Calculated properties

compound  space group  system  theory  remark  result  lab value
B4NP2As  Amm2, #38  -  PET-OMat-S (machine-learned potential)  without LO-TO splitting  highest phonon wavenumber at q = 0 (without LO–TO splitting) 906 1/cm  -
GeSc4Te7  P-3m1  -  rev-vdW-DF2  -  lattice constant a 4.129 Å; c lattice constant 23.73 Å; theoretical density 5.432 g/cm^3; avg. NN distance rNN 2.887 Å; minimum distance from Te to its nearest neighbors 2.836 Å; longest Te bond length in the first coordination shell 3.052 Å  -
PTaO4  Cmmm  +3% uniaxial strain along [010]  DFT (PBEsol)  without LO-TO splitting  highest phonon wavenumber at q = 0 (without LO–TO splitting) 773 1/cm  -
In  P6/mmm  -  DFT (PBE)  -  DOS within ~0.2 eV of EF 0.512 states/eV per atom  -
Li6Se2ClI  P4/mmm, #123  -  MACE-MPA-0 (machine-learned potential)  -  formation energy -1.23 eV per atom  -
half-Heusler TmNiBi  -  -  DFT (PBEsol)  -  cell volume per atom 21.8 A^3/atom  -
PbMgSeTe  R3m, #160  -  DFT (PBEsol)  -  theoretical density 6.770 g/cm^3; avg. NN distance rNN 2.908 Å; lattice constant a 4.212 Å; c lattice constant 20.98 Å; average of the 6 shortest interatomic distances from the Mg site 2.881 Å  -
cubic SrF2  Fm-3m  -1.2% biaxial strain in the (110) plane  PBE+D3(BJ)  -  cell volume per atom 16.5 A^3/atom  unstrained SrF2 (Fm-3m): volume = 15.54 Å³/atom (diffraction)
Al3PAs2  P3m1, #156  (0001) in-plane biaxial strain of +1.5%  WC  -  ΔE vs. the undeformed cell 5.048 meV atom⁻¹; avg. in-plane stress (+ = tension) 2.399 GPa  -
SnPbSSe  -  two-dimensional structure, ε_biax = +1.5% in plane  GLLB-SC  doubtful  electron band mass 0.21 mₑ  -
LiAlCo4Se8  F-43m, #216  -  DFT (PBEsol)  -  cell volume per atom 18.2 A^3/atom  -
GaAl3O6  R3, #146  -1% [0001] uniaxial strain  PBE0@PBE  -  calculated bandgap energy 7.07 eV  GaAl3O6 (alloy, R-3c): band gap = 7.88 eV (film, XPS energy-loss onset)
VNbO4  P-4m2, #115  -  DFT (PBE)  -  lattice constant a 3.454 Å; c lattice constant 5.162 Å; theoretical density 5.605 g/cm^3; avg. NN distance rNN 1.971 Å  -
LuPdGa2  Cmmm, #65  -  DFT (PBE)  -  cell volume per atom 19.2 A^3/atom  -
MoS3  -  two-dimensional structure  hybrid DFT (HSE06)  -  ionization potential 6.60 eV  -
BaPbZr2O6  Fm-3m, #225  -  DFT (r2SCAN)  -  theoretical density 7.069 g/cm^3; avg. NN distance rNN 2.265 Å; lattice constant a 8.365 Å; average of the 12 shortest interatomic distances from the Pb site 2.958 Å  -
SrLa2HfO6  P21/c, #14  -  MACE-MPA-0 (machine-learned potential)  -  cell volume per atom 15.6 A^3/atom  -
NiMn2SnO6  R3, #146  (0001) in-plane biaxial strain of +3%  MACE-MPA-0 (machine-learned potential)  -  ΔE vs. the undeformed cell 19.37 meV atom⁻¹; avg. in-plane stress (+ = tension) 9.112 GPa  -
Ti2CS2  I4/mmm, #139  (001) in-plane biaxial strain of +1%  LDA (VWN)  doubtful  DOS within ~0.2 eV of EF 0.301 states/eV per atom  -
Ge4SnSeTe4  P4mm  -  DFT (LDA)  doubtful: it includes the strain energy of another functional's geometry  formation energy 0.11 eV per atom  -
moncheite (PtTe2)  -  -  DFT (LDA)  -  lowest optical phonon frequency at Γ (imaginary shown as negative) 108.6 1/cm  -
Mo  Im-3m  -  RPBE  -  K0 257 GPa  bulk modulus = 272.5 GPa (300 K)
HfTi2GeO8  P2/m, #10  -  DFT (PBE)  -  cell volume per atom 10.9 A^3/atom  -
AlSn  P-6m2, #187  -  DFT (r2SCAN)  -  DOS within ~0.2 eV of EF 0.356 states/eV per atom  -